[DFT (PBE)] tetragonal perovskite strontium hafnium oxide, (001) biaxial strain, ε = -0.8%: theoretical lowest direct bandgap = 4.172 eV [measured: SrHfO3 (Pnma): band gap 6.1 eV (film, spectroscopic ellipsometry)]
[rSCAN] Hf1 O6 Pb2 Zr1 in Pmm2, (001) biaxial strain, ε = -1%: electron band mass = 0.33 m0
[PET-MAD-S 1.6+D3(BJ) (machine-learned potential)] Bi3 Se1 Te2 in P3m1 (remark: without LO-TO splitting): ω_max(Γ) = 160 1/cm
[DFT (PBE)] Cd1 S2 Zn1 in P3m1, -0.75% strain applied along the [1-100] axis: cell volume per atom = 23 Å^3/atom
[LAK] B1 In3 N4 in Pm: electron band mass = 0.12 m0
[SevenNet-0 (machine-learned potential)] Ca6 O2 Pb1 Sn1 in Fm-3m: longitudinal sound velocity vl (polycrystalline) = 4.472 km/s, polycrystalline shear wave velocity = 2.545 km/s, ΘD (elastic) = 296.3 K
[DFT (PBE)] Al4 Co1 Cu1 in P4/mmm: near-Fermi-level density of states (DOS, window half-width ≈ 0.2 eV) = 0.503 states/eV per atom
[DFT (PBE)] Ge2 O8 Si1 W1 in Cmm2: near-Fermi-level density of states (DOS, window half-width ≈ 0.4 eV) = 0.240 states/eV per atom
[DFT (PBE)] Hg2ZnS3 in I-4m2: lowest ω_opt(Γ) (< 0 if imaginary) = -65.03 1/cm
[PBE+U] Eu7 Si4 Ta1 in Pmn21: cell volume per atom = 29 Å^3/atom
[r2SCAN+rVV10] iron dichloride (FeCl2) in Fm-3m (remark: not the ground state): ⟨vF⟩ = 0.398 10⁵ m/s, spin polarization ratio near the Fermi energy = -100 %, maximum site-projected spin moment = 3.632 μ_B [measured: FeCl2 (hexagonal, R-3m): ordered moment 4.4 μB (for Fe, neutron diffraction)]
[TPSS] Ga1 In1 S1 Se1 in R3m: theoretical energy gap = 0.9 eV